First-principles data

Compound, Space group, lab value, Functional, Result
BaCaGeSe4, P2_1/m, -, r2SCAN+rVV10, Vzz at the Ba nucleus 4.73 ×10²¹ V/m²; η of the EFG at Ba 0.95; magnitude of e²qQ/h at the Ba site 27.0 MHz; highest-frequency Ba NQR line 15.4 MHz; Vzz at the Ca nucleus 1.75 ×10²¹ V/m²; η of the EFG at Ca 0.76
Ca2Co2GeC, Immm, -, r2SCAN, Vzz at the Ca nucleus 2.70 ×10²¹ V/m²; η of the EFG at Ca 0.54; magnitude of e²qQ/h at the Ca site 2.67 MHz; highest-frequency Ca NQR line 0.554 MHz; Vzz at the Co nucleus -3.42 ×10²¹ V/m²; η of the EFG at Co 0.67
Fe5Pt6Al, Cmmm, -, r2SCAN, Vzz at the Al nucleus 1.09 ×10²¹ V/m²; η of the EFG at Al 0.04; magnitude of e²qQ/h at the Al site 3.86 MHz; highest-frequency Al NQR line 1.16 MHz
RbKTeO3, P-3, -, r2SCAN, Vzz at the Rb nucleus 0.99 ×10²¹ V/m²; η of the EFG at Rb 0.00; magnitude of e²qQ/h at the Rb site 3.18 MHz; highest-frequency Rb NQR line 1.59 MHz; Vzz at the Te nucleus -38.7 ×10²¹ V/m²; η of the EFG at Te 0.00
Ti3MnRu2Al3, P-62m, -, r2SCAN, Vzz at the Ti nucleus -1.73 ×10²¹ V/m²; η of the EFG at Ti 0.26; magnitude of e²qQ/h at the Ti site 10.3 MHz; highest-frequency Ti NQR line 2.19 MHz; Vzz at the Mn nucleus 6.15 ×10²¹ V/m²; η of the EFG at Mn 0.00
Ac3GeSe2, Immm, -, r2SCAN+rVV10, Vzz at the Ge nucleus 2.82 ×10²¹ V/m²; η of the EFG at Ge 0.76; magnitude of e²qQ/h at the Ge site 13.4 MHz; highest-frequency Ge NQR line 2.12 MHz; Vzz at the Se nucleus -1.38 ×10²¹ V/m²; η of the EFG at Se 0.94
Rb2CeW3O12, R-3m, -, r2SCAN, Vzz at the W nucleus -23.5 ×10²¹ V/m²; η of the EFG at W 0.40
Co3Rh, P6_3/mmc, -, r2SCAN, Vzz at the Co nucleus -0.72 ×10²¹ V/m²; η of the EFG at Co 0.68; magnitude of e²qQ/h at the Co site 7.36 MHz; highest-frequency Co NQR line 1.50 MHz
Rb4CaNp3O12, Im-3m, -, r2SCAN+U, Vzz at the Rb nucleus 2.40 ×10²¹ V/m²; η of the EFG at Rb 0.00; magnitude of e²qQ/h at the Rb site 7.73 MHz; highest-frequency Rb NQR line 3.87 MHz; Vzz at the Ca nucleus 0.00 ×10²¹ V/m²
CaYGa2, P4/mmm, -, r2SCAN, Vzz at the Ca nucleus -0.42 ×10²¹ V/m²; η of the EFG at Ca 0.00; magnitude of e²qQ/h at the Ca site 0.412 MHz; highest-frequency Ca NQR line 0.088 MHz; Vzz at the Y nucleus 2.80 ×10²¹ V/m²; η of the EFG at Y 0.00
Ag3SeS, P-1, -, r2SCAN, Vzz at the Se nucleus -9.85 ×10²¹ V/m²; η of the EFG at Se 0.29; Vzz at the S nucleus -5.13 ×10²¹ V/m²; η of the EFG at S 0.20; magnitude of e²qQ/h at the S site 8.61 MHz; highest-frequency S NQR line 4.33 MHz
CaNb(BO3)2, R-3, -, r2SCAN, Vzz at the O nucleus -6.47 ×10²¹ V/m²; η of the EFG at O 0.79; magnitude of e²qQ/h at the O site 4.01 MHz; highest-frequency O NQR line 1.10 MHz
RaAl4, I4/mmm, -, r2SCAN, Vzz at the Ra nucleus 6.22 ×10²¹ V/m²; η of the EFG at Ra 0.00
Zr6CBr12, R-3, -, r2SCAN+rVV10, Vzz at the Zr nucleus 2.15 ×10²¹ V/m²; η of the EFG at Zr 0.45; magnitude of e²qQ/h at the Zr site 9.16 MHz; highest-frequency Zr NQR line 2.65 MHz; Vzz at the C nucleus -0.016 ×10²¹ V/m²; η of the EFG at C 0.00
BaLa3Se4, P6_3/mmc, -, r2SCAN+rVV10, Vzz at the Ba nucleus -7.30 ×10²¹ V/m²; η of the EFG at Ba 0.00; magnitude of e²qQ/h at the Ba site 41.7 MHz; highest-frequency Ba NQR line 20.8 MHz
Cs2NaCoO4, P2_1/m, -, r2SCAN+U, Vzz at the Na nucleus 0.77 ×10²¹ V/m²; η of the EFG at Na 0.05; magnitude of e²qQ/h at the Na site 1.94 MHz; highest-frequency Na NQR line 0.969 MHz; Vzz at the Co nucleus 2.49 ×10²¹ V/m²; η of the EFG at Co 0.37
Hf2ZrS, Cmcm, -, r2SCAN, Vzz at the Hf nucleus 5.47 ×10²¹ V/m²; η of the EFG at Hf 0.97; magnitude of e²qQ/h at the Hf site 446 MHz; highest-frequency Hf NQR line 85.8 MHz; Vzz at the Zr nucleus 11.1 ×10²¹ V/m²; η of the EFG at Zr 0.15
La2YFe9, R-3m, -, r2SCAN, Vzz at the La nucleus -13.2 ×10²¹ V/m²; η of the EFG at La 0.00; magnitude of e²qQ/h at the La site 66.0 MHz; highest-frequency La NQR line 14.1 MHz; Vzz at the Y nucleus 8.53 ×10²¹ V/m²; η of the EFG at Y 0.00
MgNi4Sn5, C2/m, -, r2SCAN, Vzz at the Mg nucleus 2.04 ×10²¹ V/m²; η of the EFG at Mg 0.19; magnitude of e²qQ/h at the Mg site 9.81 MHz; highest-frequency Mg NQR line 2.92 MHz
C5H11CuN3O3, P-1, -, r2SCAN+rVV10, Vzz at the Cu nucleus -5.69 ×10²¹ V/m²; η of the EFG at Cu 0.34; magnitude of e²qQ/h at the Cu site 30.2 MHz; highest-frequency Cu NQR line 15.4 MHz
Rb2ReBr5F, I4mm, -, r2SCAN+rVV10, Vzz at the Rb nucleus 1.27 ×10²¹ V/m²; η of the EFG at Rb 0.02; magnitude of e²qQ/h at the Rb site 4.11 MHz; highest-frequency Rb NQR line 2.05 MHz; Vzz at the Re nucleus -15.4 ×10²¹ V/m²; η of the EFG at Re 0.00
Ti2ZnAl3, Cmmm, -, r2SCAN, Vzz at the Ti nucleus 2.26 ×10²¹ V/m²; η of the EFG at Ti 0.61; magnitude of e²qQ/h at the Ti site 13.5 MHz; highest-frequency Ti NQR line 2.79 MHz; Vzz at the Zn nucleus 3.70 ×10²¹ V/m²; η of the EFG at Zn 0.95
Hf5TaN6, C2/m, -, r2SCAN, Vzz at the Ta nucleus -2.01 ×10²¹ V/m²; η of the EFG at Ta 0.26; magnitude of e²qQ/h at the Ta site 154 MHz; highest-frequency Ta NQR line 32.8 MHz
kalicinite (KHCO3), -, "field gradient asymmetry 0.24 (for K, by nuclear magnetic resonance), quadrupole coupling 1.5 MHz (for K, give or take 0.2, for ³⁹K, by nuclear magnetic resonance)", r2SCAN+rVV10, Vzz at the K nucleus 1.05 ×10²¹ V/m²; η of the EFG at K 0.27; magnitude of e²qQ/h at the K site 1.54 MHz; highest-frequency K NQR line 0.778 MHz; Vzz at the H nucleus 2.14 ×10²¹ V/m²; η of the EFG at H 0.21
C16H12BrNO5S, P-1, -, r2SCAN+rVV10, Vzz at the N nucleus -10.1 ×10²¹ V/m²; η of the EFG at N 0.10; magnitude of e²qQ/h at the N site 4.98 MHz; highest-frequency N NQR line 3.86 MHz; Vzz at the S nucleus 6.26 ×10²¹ V/m²; η of the EFG at S 0.11
Fr3InP2, Ibam, -, r2SCAN+rVV10, Vzz at the In nucleus -2.76 ×10²¹ V/m²; η of the EFG at In 0.37; magnitude of e²qQ/h at the In site 51.5 MHz; highest-frequency In NQR line 8.49 MHz; Vzz at the P nucleus -6.51 ×10²¹ V/m²; η of the EFG at P 0.31
MgAu3In, Cm, -, r2SCAN, Vzz at the Mg nucleus 0.94 ×10²¹ V/m²; η of the EFG at Mg 0.10; magnitude of e²qQ/h at the Mg site 4.51 MHz; highest-frequency Mg NQR line 1.35 MHz; Vzz at the In nucleus -5.09 ×10²¹ V/m²; η of the EFG at In 0.69
tetragonal perovskite SrRuO3, I4/mcm, -, r2SCAN, Vzz at the Sr nucleus -4.66 ×10²¹ V/m²; η of the EFG at Sr 0.00; magnitude of e²qQ/h at the Sr site 34.4 MHz; highest-frequency Sr NQR line 5.73 MHz; Vzz at the Ru nucleus 1.14 ×10²¹ V/m²; η of the EFG at Ru 0.00
Mg6MnCrO8, P4/mmm, -, r2SCAN+U, Vzz at the Mn nucleus 0.95 ×10²¹ V/m²; η of the EFG at Mn 0.00; magnitude of e²qQ/h at the Mn site 7.57 MHz; highest-frequency Mn NQR line 2.27 MHz; Vzz at the Cr nucleus 4.80 ×10²¹ V/m²; η of the EFG at Cr 0.00
Sr3(SeO3)2I2, C2, -, r2SCAN, Vzz at the Se nucleus -35.7 ×10²¹ V/m²; η of the EFG at Se 0.16; Vzz at the I nucleus 9.74 ×10²¹ V/m²; η of the EFG at I 0.61; magnitude of e²qQ/h at the I site 162 MHz; highest-frequency I NQR line 45.7 MHz
NaVOF4·H2O, Pna2_1, -, r2SCAN, Vzz at the Na nucleus 0.184 ×10²¹ V/m²; η of the EFG at Na 0.56; magnitude of e²qQ/h at the Na site 0.463 MHz; highest-frequency Na NQR line 0.243 MHz; Vzz at the V nucleus -1.80 ×10²¹ V/m²; η of the EFG at V 0.23
HoCoGe2, Cmcm, -, r2SCAN, Vzz at the Co nucleus 0.39 ×10²¹ V/m²; η of the EFG at Co 0.76; magnitude of e²qQ/h at the Co site 3.92 MHz; highest-frequency Co NQR line 0.787 MHz